ScSbS2 (C2/c) | LAK (remark: doubtful: it includes the strain energy of another functional's geometry) | E_form: -1.34 eV atom⁻¹
MgAs2 (I4122), +3.6% shear strain between [110] and [001] | PET-OMat-S+D3(BJ) (machine-learned potential) | κl,avg (300 K): 3.222 W/(m·K) | basal-plane (⊥ c) lattice thermal conductivity at T = 300 K: 2.669 W/(m·K) | κL along the c axis at 300 K: 4.329 W/(m·K) | mean κ_lat of the monoisotopic crystal at T = 300 K: 3.240 W/(m·K)
B5PAs3Sb (R3m) | r²SCAN | electron effective mass m*: 0.31 m_e
LaAuGa2 (R-3m) | PET-OMAD-S (machine-learned potential) | atomic volume: 21.3 Å^3/atom
IrCuAl2 (P-6m2), on the lattice of NiCuAl2 | SOGGA11 | density of electronic states g(E) within roughly 0.2 eV on either side of the Fermi level: 0.534 states/eV per atom | free-carrier plasma energy averaged over all directions: 6.563 eV | ab-plane unscreened plasma frequency: 5.710 eV | intraband plasma frequency ωp (E ∥ c): 8.002 eV | ⟨ρλ⟩ (orientational average): 8.165 10⁻¹⁶ Ω m² | basal-plane ρλ: 9.137 10⁻¹⁶ Ω m²
Ti3GaC (Cmcm), ε_[001] = -1.6%, uniaxial | PBEsol | wavenumber of the lowest-lying optical phonon at the Brillouin zone centre (negative if imaginary): 138.7 cm^-1
Cs2NaAlF6 (Fm-3m) | SevenNet-0 (machine-learned potential) (remark: without LO-TO splitting) | highest optical phonon frequency at Γ: 505 cm^-1
SrAg4Sb2 (R-3m) | PBEsol (remark: without LO-TO splitting) | highest optical phonon frequency at Γ: 151 cm^-1
RuPt (P-6m2) | r²SCAN | ρ(300 K): 22.8 μΩ-cm
NiCu4 (I4/m), +2.4% biaxial strain in the (001) plane | HSE06 (remark: without LO-TO splitting) | highest optical phonon frequency at Γ: 220 cm^-1
B2 FeSi | PBEsol | K0: 261 GPa; vs experiment: bulk modulus = 225 GPa (powder, experimental equation of state to 67 GPa)
HP1-SiS2 | rVV10 | calculated Eg: 2.90 eV
SrYZn (P4/nmm) | MACE-MPA-0 (machine-learned potential) | atomic volume: 32.6 Å^3/atom
Hf2PtSSe5 (P3m1) | PBEsol (remark: doubtful: the gap is so narrow that the bands may be inverted) | hole effective mass mh* harmonically averaged over directions: 0.948 m_e
AgLaYAl (F-43m) | MACE-MPA-0 (machine-learned potential) | G_Hill: 25.26 GPa | Young's modulus (Voigt–Reuss–Hill average): 65.56 GPa | elastic constant C11: 75.86 GPa | elastic constant C12: 43.18 GPa | elastic constant C44: 33.82 GPa | Poisson's ratio (Hill): 0.298
Ta4Mo3 (P6/mmm) | HSE06 | K0: 232 GPa